Simulation summary

| crystal | space group | system | method | remark | ω_max(Γ) [cm-1] | measured |
|---|---|---|---|---|---|---|
| GeSi3 | P-4m2 | - | GGA-PBEsol | without LO-TO splitting | 487 | Si0.75Ge0.25 (diamond-type random alloy, Fd-3m): highest zone-centre phonon 502 cm⁻¹ (film, 300 K, Raman scattering) |
| Al1 Ta8 | I4/mmm | under biaxial strain of +1% in the (001) plane, other dimensions fixed | r²SCAN | without LO-TO splitting | 296 | - |
| CoMo | Pm-3m | - | HSE | not the ground state; without LO-TO splitting | 258 | - |
| Au1 Ca1 Sb1 Sr1 | F-43m | ε_[100] = +0.75%, uniaxial | r²SCAN | without LO-TO splitting | 150 | - |
| ordered Sn0.25Ge0.375Si0.375 | R3m | - | DFT-LDA | without LO-TO splitting | 434 | - |
| Ag1 Br1 Cl3 Ga1 | P1 | - | GGA-PBEsol | without LO-TO splitting | 353 | - |
| In2 O3 | P6_3/mmc | pressure: 4 GPa | r²SCAN | without LO-TO splitting | 636 | In2 O3 (Ia-3): highest zone-centre phonon 636 cm⁻¹ (at 10 K, by Raman spectroscopy, on a single crystal) |
| Cd3ZnS2Te2 | R3m | - | PET-OMAD-S (machine-learned potential) | without LO-TO splitting | 305 | - |
| ordered RbMg0.5Zn0.5F3 | Fm-3m | - | PET-MAD-S 1.6 (machine-learned potential) | without LO-TO splitting | 477 | - |
| HgSnBiP | I212121 | - | r²SCAN | without LO-TO splitting | 291 | - |
| Hg3 K6 O1 | C2/m | - | GGA-PBEsol | without LO-TO splitting | 276 | - |
| ordered In0.8Ga0.2As | I-4 | - | PET-MAD-S 1.6 (machine-learned potential) | without LO-TO splitting | 233 | In0.8Ga0.2As (alloy, F-43m): highest zone-centre phonon 250 cm⁻¹ (far-infrared reflectivity) |